According to GGA-PBEsol, tetragonal InTlSe₂ in I4/mcm has a lattice constant a of 7.975 Å and a lattice constant c of 6.809 Å. As measured, InTlSe2 (I4/mcm) has a = 8.075, c = 6.847 Å (diffraction).
According to GGA-PBEsol, the (100) surface of CsTlP2S6 in Imm2 (10.6 Å film) has a mean distance to the nearest neighbour of 2.286 Å, a distance between the film's outermost nuclei of 10.28 Å and a shortest distance between two atoms of 1.970 Å.
According to WC, a neutral As vacancy (site 1 of 2) in Ga5N2As3 in Cm (30-atom cell, from the pure elements) (remark: doubtful: it includes the strain energy of another functional's geometry) has a formation energy of 1.61 eV.
At the GGA-PBEsol level, a film, in (010) orientation, of InScYN₃ (~7 Å thick, indexed on the ordered crystal's axes, outermost Y replaced by La) shows an ionization potential of 3.43 eV.
According to vdW-DF-C09, the (1 1 1) surface of IrSi₂ in Fm-3m (6.6 Å thick layer) has a work function of 5.09 eV.
At the MACE-MPA-0 (machine-learned potential) level, In substituting for Pb (next to 4 S and 2 Te) in Pb6S3SeTe2 in P2/m (1 in 12) shows a substitution energy of 0.37 eV.
According to r²SCAN, Fe substituting for Ga (site 1 of 3) in Ga5AlN6 in R3 (10% Fe) has a net spin moment of the cell of 5 μB and a largest spin moment on one atom of 3.903 μB.
According to HSE06@PBE, the (11-20) surface of AlGaN₂ in P3m1 (9.4 Å thick layer) has a calculated band gap of 3.62 eV.
At the GGA-PBEsol level, the (1 1 0) surface of Cu₃Ni₂ in I4/mmm (5.3 Å thick layer) shows a work function of 4.94 eV.
According to GGA-PBEsol, the (11-20) surface of MgSiN₂ in R3m (9.2 Å thick layer) has a calculated band gap of 1.60 eV. Measurements on bulk MgSiN2 (wurtzite-type superstructure, orthorhombic, Pna21) find a band gap of 5.6 eV (powder, X-ray absorption and emission spectroscopy).
According to PBE+D3(BJ), SnO₂ in P-3m1 has a lattice constant a of 3.225 Å, a lattice constant c of 4.561 Å, a density of 6.094 g/cm³, a mean distance to the nearest neighbour of 2.119 Å and a mean spacing of the layers of 4.561 Å. In the lab, SnO2 (cassiterite, P42/mnm) shows a density of 6.992 g/cm³ (X-ray density).
According to GGA-PBE, Ga replacing Zn in Sn₂ZnMgO₆ in R3 (on 1 of 4 sublattice sites) has a lattice constant a of 5.364 Å, a lattice constant c of 14.29 Å, a mean distance from the doped site to its 3 nearest neighbours of 2.004 Å and a change in volume per atom of 0.471 %.
At the HSE06@PBE level, epsilon-Bi₂O₃ in Pccn shows a calculated smallest direct gap of 3.312 eV. When Bi2O3 (β, tetragonal, P-421c) is measured, the band gap is 2.58 eV.
According to GGA-PBE, CrWN₂ in P3m1 (remark: doubtful) has a volume of 9.3 Å³ per atom.
According to GGA-PBE, a sheet of AlBP2 (remark: doubtful: it includes the strain energy of another functional's geometry) has an energy of mixing from BP and AlP as such sheets of 205.1 meV/atom.
According to GGA-PBEsol, the (10-10) surface of TaMoN2 in P-3m1 (9.9 Å film) (remark: doubtful: it includes the strain energy of another functional's geometry) has a surface energy of 2.32 J/m².
According to LDA, the (0 0 1) surface of argutite (GeO₂) (4.3 Å thick layer) has a calculated band gap of 0.58 eV. Experimentally, bulk GeO2 (rutile, P42/mnm) has a band gap of 4.68 eV.
At the GGA-PBEsol level, LiNa₃S₆ in Cm (remark: doubtful) shows a hole mass (harmonic mean over directions) of 1.569 m_e.
At the GGA-PBEsol level, InAl₃Ga₂P₄As₂ in Cm shows a volume of 21.9 Å³ per atom.
According to r2SCAN+SOC, the (11-20) surface of GaInTe₂ in R-3m (6.3 Å thick layer) (remark: doubtful: it includes the strain energy of another functional's geometry) has a surface energy of 0.29 J/m².
According to HSE, Ge replacing Ga in GaAl₂NP₂ in P3m1 (on 1 of 4 sublattice sites) has a calculated gap between filled and empty levels of 0.000 eV.
At the revPBE level, TiSrLiH₆ in F-43m shows a calculated widest gap near the Fermi level of 1.716 eV and a calculated gap between filled and empty levels of 0.000 eV.
At the GGA-PBE level, the (0 0 1) surface of MoW₂Si₆ in C222 (13.3 Å thick layer) shows a mean distance to the nearest neighbour of 2.513 Å, a distance between the film's outermost nuclei of 11.19 Å and a shortest distance between two atoms of 2.444 Å.
According to GGA-PBEsol, the (1 0 1) surface of TiSb₂ in I4/mcm (4.3 Å thick layer) has a work function of 4.52 eV.